r²SCAN+rVV10 run on Ti-Co-Cu compound Ti2CoCu [P4/mmm, No. 123] (remark: doubtful) finished: volume = 13.8 Å³ per atom
r2SCAN meta-GGA run on Mn-Co-Pt-Ni compound MnCo3Pt2Ni2 [P-4m2, No. 115] finished: net moment = 1.44 μB per atom
rVV10 run on OsO2F4 [P61, No. 169], under biaxial strain of +1% in the (0001) plane finished: volume = 13.7 Å³ per atom
HISS run on Lu-Zn-Sn compound LuZnSn2 [P4/nmm, No. 129] finished: calculated band gap = 0.00 eV
r2SCAN meta-GGA run on VZrCN [P4mm, No. 99] finished: refractive index at 589 nm = 2.643, refractive index at 193 nm = 1.962, extinction coefficient at 193 nm = 1.813
WC run on TiTaAl6 [C2/m] finished: density of states within about 0.2 eV of the Fermi level = 0.318 states/eV per atom
PBE0 run on lanthanum stannate pyrochlore finished: calculated smallest direct gap = 5.160 eV [experiment: band gap 4.5 eV (pyrochlore)]
r²SCAN+SOC run on Hf-W-Ag compound HfWAg [P4/nmm, No. 129] finished: density of states within about 0.2 eV of the Fermi level = 0.445 states/eV per atom
PET-OMAD-S (machine-learned potential) run on ordered FeSbSe0.75S0.25 [P1, No. 1], 20 GPa finished: volume = 15.2 Å³ per atom
rigid-ion Morse (force field) run on Ba3Sc4O9 [R-3] finished: volume = 14.6 Å³ per atom
HSE06+BSE run on Ca4TeSF4 [Cmmm, No. 65], under uniaxial strain of +2.4% in the [010] direction finished: binding energy of the lowest direct exciton = 0.718 eV, reflectance at 589 nm = 15.53 %, refractive index at 589 nm = 2.301
r2SCAN meta-GGA run on Ba5Se4Te [I4/m] finished: volume = 38.2 Å³ per atom
GGA-PBEsol run on LaNi2O4 (lanthanum nickel oxide) [I41/a, No. 88] (remark: without LO-TO splitting) finished: top optical phonon = 638 cm⁻¹
TPSS run on Ga2Al5P4As3 [R3m], on the lattice of In2Al5P4As3 finished: calculated band gap = 1.38 eV
r²SCAN-L run on InGaAlAs3 (indium gallium aluminum arsenide) [I4mm, No. 107] finished: energy of formation = -0.15 eV per atom
HSE06 hybrid DFT run on B8 magnesium telluride, under uniaxial strain of +1% in the [11-20] direction finished: volume = 26.1 Å³ per atom [experiment: unstrained MgTe (P63mc): volume 33.00 Å³/atom (diffraction)]
HSE06 hybrid DFT run on InGa5AsSb5 [P3m1, No. 156] finished: calculated band gap = 0.61 eV
SevenNet-l3i5 (machine-learned potential) run on Y-Ni-Al compound YNiAl2 [Cmcm, No. 63] finished: volume = 17.9 Å³ per atom
PET-MAD-S 1.6 (machine-learned potential) run on V7AlN2 (vanadium aluminum nitride) [Fm-3m, No. 225] (remark: without LO-TO splitting) finished: top optical phonon = 739 cm⁻¹
OFR2 run on Ta-Au compound TaAu [Cmme, No. 67] finished: volume = 17.3 Å³ per atom
r2SCAN meta-GGA run on VTe2 [Pa-3] (remark: doubtful: it includes the strain energy of another functional's geometry) finished: energy relative to the octahedral (1T) structure = -105.5 meV/atom
optPBE-vdW run on CdSnAsSb [Cc], +2% uniaxial strain along [001] finished: energy relative to the unstrained cell = 1.950 meV/atom, uniaxial stress, positive in tension = 0.994 GPa
DSH run on TlSbF8 [Amm2, No. 38] finished: calculated band gap = 5.46 eV
DFT-LDA run on VSnS2Se2 [P-3m1, No. 164] finished: density of states within about 0.2 eV of the Fermi level = 0.338 states/eV per atom, spin polarisation near the Fermi level = 38.06 %, largest spin moment on one atom = 0.897 μB